Within r²SCAN, AgMnTiS4 (Imma, no. 74) ((001) plane strained biaxially by -1.5%) is found to have an atomic volume of 19 Å3/atom.

Al2CsAgO4 (P-6m2, no. 187) was studied in SevenNet-l3i5 (machine-learned potential), where its atomic volume equals 14 Å3/atom.

Mo3S4Te2 (P3m1, no. 156) was studied in SCAN+rVV10, where its atomic volume equals 21 Å3/atom.

LaFCl2 (R3m, no. 160) was studied in vdW-DF-cx, where its atomic volume equals 24 Å3/atom.

Within r²SCAN, tetragonal thallium monoselenide is found to have an atomic volume of 29 Å3/atom. Experiment gives it a volume of 28.02 Å³/atom (diffraction).

Within GGA-PBEsol, Cd2Cu2PAs (P-6m2, no. 187) is found to have an atomic volume of 17 Å3/atom.

SbAs3Se6 (P21/m, no. 11) (under uniaxial strain of +0.8% in the [100] direction) was studied in r²SCAN+D3(BJ), where its atomic volume equals 26 Å3/atom.

Within SevenNet-l3i5 (machine-learned potential), MoCo3Si2 (P4/mmm, no. 123) is found to have an atomic volume of 12 Å3/atom.

Within GGA-PBEsol, Ni7AuAl4 (Pm) is found to have an atomic volume of 12 Å3/atom.

Y2CoPdC (P4/mmm, no. 123) ((001) plane strained biaxially by +2%) was studied in r²SCAN, where its atomic volume equals 18 Å3/atom.

Within r²SCAN+D3(BJ), C2H6Hg2O6Te2 (C2/c, no. 15) (under an applied pressure of 6 GPa) is found to have an atomic volume of 10 Å3/atom.

Within GFN1-xTB (tight binding), Ga5NPAs3 (P1, no. 1) (Cm ordered phase, 37% dissimilar pairs) is found to have an atomic volume of 21 Å3/atom.